Calculated properties

Formula & Space group & Case & experimental value & Functional & Remark & Result \\
\hline
trigonal ordered AlP0.5As0.5 & P3m1 & neutral vacancy on the As sublattice, 36-atom simulation cell & - & revPBE+D3 & doubtful & total spin moment per cell 0.331 μB; maximum local spin moment 0.065 μB \\
rhombohedral ordered Ga0.5Al1.5NAs & R3m & - & - & DFT-PBE & - & N(E) within ~0.4 eV of E_F 0.165 states/eV per atom \\
tetragonal ordered ZrMo0.5W0.5Te8 & I422 & - & - & SCAN & doubtful: it includes the strain energy of another functional's geometry & ZrWTe8–ZrMoTe8 mixing energy (P422 endmembers as reference) -0.226 meV per atom \\
rhombohedral BiO3Ru & R3c & Sn dopant on a Bi site, 1/6 substitution & - & DFT (LDA) & doubtful: it includes the strain energy of another functional's geometry & substitutional energy -0.5 eV \\
tetragonal lanthanum aluminate (100) & I4/mcm & 8.1-Å-thick slab & - & HSE06@PBE & - & EA 1.7 eV \\
cubic palladium & Fm-3m & neutral Pd self-interstitial, 27-atom simulation cell & - & RPBE & doubtful & N(E) within ~0.4 eV of E_F 1.513 states/eV per atom \\
C15 Co2Ti & - & neutral antisite Ti on the Co sublattice, 24-atom simulation cell & - & DFT-PBEsol & - & average outward movement of the atoms coordinating the defect site 0.019 Å; largest displacement of a host atom 0.086 Å \\
TiGe2O6 & C2 & (001) surface, 11.6 Å film & - & revPBE & - & theoretical minimum direct band gap 3.543 eV \\
tetragonal lanthanum niobate (001) & I41/a & 5.7-Å-thick slab & - & PET-OMAD-S+D3(BJ) (machine-learned potential) & - & surface energy σ 0.7 J/m^2 \\
triclinic Al2Br8InTl & P-1 & - & - & B3LYP & doubtful: it includes the strain energy of another functional's geometry & TlAlBr4–InAlBr4 mixing energy (C2/m endmembers as reference) -0.018 meV per atom \\
Fe3Pt4Ni5 & Pmmm & - & - & MACE-MPA-0 (machine-learned potential) & - & Voigt–Reuss–Hill shear modulus 93.49 GPa; VRH-averaged elastic modulus E 244.6 GPa; Voigt-Reuss-Hill Poisson ratio ν_VRH 0.308 \\
monoclinic ordered Mg0.2Cd0.8Se & Cm & neutral antisite Mg on the Cd sublattice (site 3 of 4), 30-site supercell, all Δμ = 0 relative to the elemental phases & - & PET-OMat-S+D3(BJ) (machine-learned potential) & - & energy of formation -1.3 eV \\
hexagonal C2SiTi & P63mc & - & - & DFT-PBEsol & - & E_f -0.1 eV atom⁻¹ \\
InAl3O6 & R3 & - & - & DFT-PBEsol & - & calculated density 5.111 g/cm3; nearest-neighbor distance averaged over all atoms 1.898 Å; unit-cell edge length a 4.965 Å; length of lattice vector c 13.32 Å; average distance between Al and its 6 nearest neighbours 1.936 Å \\
rhombohedral ordered Cd0.5Zn0.5O & R3m & Ag dopant on a Cd site, 1/7 substitution & - & DFT-PBEsol & - & unit-cell edge length a 3.328 Å; length of lattice vector c 17.12 Å; mean distance between the dopant and its 4 nearest neighbours 2.186 Å; ΔV_atom/V_atom -0.797 % \\
rhombohedral silicon carbide & R3m & - & SiC (P3m1): volume 10.34 Å³/atom (diffraction) & DFT-PBEsol & - & average volume per atom 11 Å³/atom \\